* monoclinic La₂HfWO₈ (C2): HSE06 calculated band gap 4.44 eV
* NH4PBr4 (C2/m): r2SCAN+D4 volumetric mass density 2.67 g/cm³, decomposition energy (negative if stable) 25 meV/atom
* Y3Pt2HgPb3 (I-4m2), no spin: r²SCAN ΔH_f -0.85 eV/atom
* Rb2UTcO6 (Fm-3m): r²SCAN ΔH_f -2.46 eV/atom
* tetragonal MgNiBN (P4/nmm): GGA-PBE volume per atom 10.2 Å³ per atom
* α-MnTe (P6₃/mmc), element: Mn: r2SCAN+U+V average linear-response Hubbard U (r2SCAN) 4.64 eV, mean linear-response V (metal–ligand, r2SCAN) 0.12 eV
* orthorhombic Fe₄O₅ (Cmcm): r²SCAN volume per atom 9.8 Å³ per atom [experiment: volume 9.94 Å³/atom (diffraction)]
* rhombohedral RbYS₂ (R3̄m): r2SCAN+rVV10 volumetric mass density 3.67 g/cm³, decomposition energy (negative if stable) -205 meV/atom, cohesion energy 5.01 eV/atom
* monoclinic NaV₂Se₄ (P2₁/m): r²SCAN (remark: the magnetic order is undecided) magnetic moment per atom 0.43 μ_B/atom
* tetragonal Hf₂TaWTe₂ (P4mm): GGA-PBE volumetric mass density 11.52 g/cm³, decomposition energy (negative if stable) 94 meV/atom, cohesion energy 6.08 eV/atom, density of states at the Fermi level 0.46 per eV per atom
* orthorhombic CsY₂F₇ (Cmmm): r²SCAN volumetric mass density 4.49 g/cm³, decomposition energy (negative if stable) 69 meV/atom, cohesion energy 5.64 eV/atom
* tetragonal KHgBi (P4/nmm): r2SCAN+rVV10 ΔH_f -0.32 eV/atom
* cubic BaRhO₃ (Pm3̄m): r²SCAN volumetric mass density 7.36 g/cm³, decomposition energy (negative if stable) 101 meV/atom, cohesion energy 4.96 eV/atom, density of states at the Fermi level 0.68 per eV per atom
* orthorhombic ScRh₂Si (Pnma): GGA-PBE volumetric mass density 7.47 g/cm³, decomposition energy (negative if stable) -29 meV/atom, cohesion energy 6.04 eV/atom, density of states at the Fermi level 0.52 per eV per atom
* monoclinic LaO(OH) (P2₁/m): HSE06 calculated direct band gap 5.63 eV
* Pa3VSb5 (P63/mcm): r2SCAN+rVV10 ΔH_f -0.61 eV/atom
* trigonal LiLuTe₂ (P3̄m1): HSE06 calculated band gap 1.71 eV
* hexagonal Y₃Cu₂Ge₃ (P6̄2m): GGA-PBE volumetric mass density 5.98 g/cm³, decomposition energy (negative if stable) 147 meV/atom, cohesion energy 4.46 eV/atom, density of states at the Fermi level 0.69 per eV per atom
* LiCu2F6 (P42/mnm): r²SCAN magnetic moment per atom 0.00 μ_B/atom
* tetragonal K₂SnF₆ (P4₂/mnm): GGA-PBE ΔH_f -2.74 eV/atom
* hexagonal SrPt₂In₃ (P6/mmm): r²SCAN ΔH_f -0.70 eV/atom
* orthorhombic LaCrSe₃ (Pnma): r2SCAN+rVV10 maximum local magnetic moment 2.89 μB, magnetization 0.00 T, FM stabilisation energy against the most favourable competing order -4 meV per magnetic atom
* LiSrMgN2 (P3m1): r2SCAN+rVV10 ΔH_f -0.57 eV/atom
* tetragonal GdMnSi (P4/nmm): r²SCAN maximum local magnetic moment 7.28 μB, absolute DOS spin polarization at E_F 0.0 %
* monoclinic MnTcCl₅ (C2/m): r2SCAN+U+rVV10 magnetic moment per atom 0.00 μ_B/atom
* monoclinic Be₂CoMnO₄ (Pc): r2SCAN+U magnetic moment per atom 0.00 μ_B/atom
* hexagonal Rb₃Ta₃O₆(BO₃)₂ (P6̄2m): GGA-PBE volume per atom 13.7 Å³ per atom
* tetragonal PrFeO₃ (I4/mmm): r²SCAN (remark: 4f moments left out) magnetic moment per atom 0.00 μ_B/atom
* RbSnF3 (R3m): r²SCAN magnetic moment per atom 0.00 μ_B/atom
* monoclinic MgAl₂H₈ (P2): HSE06 calculated direct band gap 4.81 eV
* orthorhombic CsBaCl₃ (Cmcm): GGA-PBE ΔH_f -2.36 eV/atom
* tetragonal Li₂V₄O₉ (P4/n): r2SCAN+U+rVV10 volumetric mass density 2.62 g/cm³